Sn2Ir (Fm-3m, no. 225) / PBEsol / density of states within about 0.2 eV of the Fermi energy 0.437 states/eV per atom / isotropically averaged Drude plasma energy 5.976 eV / orientation-averaged ρλ product 11.36 10⁻¹⁶ Ω m²
AgCuSn2 (P-3m1) / r2SCAN / incompressibility 75 GPa
MgCu2-type Al2La / PBE+SOC / density of states within about 0.2 eV of the Fermi energy 0.628 states/eV per atom
CoRuSi2 (P4/mmm, no. 123) / PBEsol / ΔEf -0.6 eV atom⁻¹
alpha-MgH2 (P42/mnm) / PBEsol / average volume per atom 10 Å³/atom [lab value: volume = 10.27 Å³/atom (diffraction)]
Ru, at 6 GPa / GFN1-xTB (tight binding) (remark: without LO-TO splitting) / top zone-centre optical mode 222 1/cm
K4H3I (Pm-3m, no. 221) / LDA / transverse acoustic velocity vT in polycrystalline form 2.148 km/s / Debye temperature from elastic constants 229.5 K
LiBC (P6_3/mmc, no. 194) / r2SCAN / average volume per atom 8 Å³/atom